First-principles data

formula & symmetry & system & lab value & theory & remark & result \\
\hline
In2AlGa2P4As & Cm & +2.4% uniaxial strain along [100], other dimensions held & - & GLLB-SC & - & computed band gap 1.69 eV \\
monoclinic FeSbSe & P2₁/c, no. 14 & +1.2% (001) biaxial strain & - & DFT-PBEsol & - & computed smallest direct gap 0.595 eV \\
MnPd & P4/mmm & - & - & PBEsol+DMFT & not the ground state & largest lasting moment of a d shell in the paramagnet 3.932 μB; largest instantaneous moment of a d shell 4.018 μB \\
rhombohedral LaInS₂ & R3̄m, no. 166 & - & - & PET-MAD-S 1.6 (machine-learned potential) & - & volume 29.1 Å³ per atom \\
L12 TiCo₃ & Pm3̄m, no. 221 & - & volume 11.80 Å³/atom (diffraction) & DFT-r2SCAN & doubtful & volume 11.5 Å³ per atom \\
CuPtNi2Al2 & Amm2 & +1.6% uniaxial strain along [001], other dimensions held & - & EAM (force field) & - & energy relative to the unstrained cell 1.542 meV/atom; uniaxial stress, positive in tension 2.329 GPa \\
monoclinic Hf₄Te₅S₃ & Cm, no. 8 & - & - & rev-vdW-DF2 & - & computed band gap 0.00 eV \\
monoclinic Ag₂CdSiS₂Se₂ & C2, no. 5 & - & - & PET-MAD-S 1.6 (machine-learned potential) & without LO-TO splitting & highest zone-center phonon frequency 482 cm⁻¹ \\
tetragonal BeCN₂ & I4̄2d, no. 122 & +0.75% (001) biaxial strain & - & DFT-r2SCAN & - & computed smallest direct gap 4.950 eV \\
monoclinic Si₂PN₃ & P2₁, no. 4 & lattice parameters set to Ge₂PN₃ values & - & DFT-r2SCAN & - & computed band gap 1.96 eV \\
orthorhombic CsKMg₂BiSb & Aem2, no. 39 & - & - & DFT-PBEsol & - & mean electron effective mass 0.11 electron masses \\
ZrAgSb & Pnma & - & - & DFT-PBEsol & - & density 8.641 g/cm³; mean distance to the nearest neighbour 2.794 Å; lattice constant a 7.020 Å; lattice constant b 4.042 Å; lattice constant c 8.692 Å; mean distance from the Ag site to its 4 nearest neighbours 2.769 Å \\